Computed values

crystal  system  theory  lattice parameter a [Å]  cell length c [Å]  theoretical density [g/cm3]  mean nearest-neighbour distance [Å]  shortest center-to-vertex distance in the C coordination polyhedron [Å]  longest C bond length in the first coordination shell [Å]  measured
Ti5Al2C3 MAX phase  uniaxial strain ε = +2% along [1-100]  PBEsol  3.090  48.00  4.182  2.245  2.060  2.203  unstrained Ti5Al2C3 (R-3m): a = 3.064, c = 48.23 Å (powder, X-ray diffraction)